TM run on SrCaAlNbO6 (F-43m, No. 216) finished: V/N = 11.6 A^3/atom
PBEsol run on LiNbIrTl (F-43m, No. 216) finished: V/N = 16.0 A^3/atom
PBEsol run on WC (Cmcm) finished: V/N = 11.0 A^3/atom; vs observed: WC (P-6m2): volume = 10.32 Å³/atom (diffraction)
PET-OMat-S (machine-learned potential) run on In8Bi3P5 (I-4m2, No. 119) finished: V/N = 31.2 A^3/atom
r2SCAN+rVV10 run on Fe2AlSi2 (P-3m1) finished: V/N = 12.2 A^3/atom
rMS-RPBEl run on Al3ZnIn2 (P4/mmm) finished: V/N = 19.5 A^3/atom
LDA run on Cd3Zn2SeTe4 (R3m) finished: V/N = 29.1 A^3/atom
r2SCAN run on Nb2VMn3 (P4/mmm, No. 123), ε_biax = +3% in the (110) plane finished: V/N = 13.8 A^3/atom
PBEsol run on CaZr2TeO8 (Cmmm, No. 65) finished: V/N = 12.7 A^3/atom
LDA run on MoAs (P-6m2, No. 187) finished: V/N = 15.6 A^3/atom
r2SCAN run on ZnCdSi2P3As (P1, No. 1) finished: V/N = 20.7 A^3/atom
PBEsol run on Cu3SbTe4 (P-43m, No. 215) finished: V/N = 27.2 A^3/atom
r2SCAN+rVV10 run on InAl6P4Sb3 (Cm) finished: V/N = 24.4 A^3/atom
PET-OMat-S (machine-learned potential) run on IrB (P63/mmc, No. 194) finished: V/N = 10.6 A^3/atom
rVV10 run on Bi2Sb2SSeTe4 (Cm), +2% uniaxial strain along [001] finished: V/N = 32.6 A^3/atom
WC run on LaYCu2O6 (R32) finished: V/N = 11.0 A^3/atom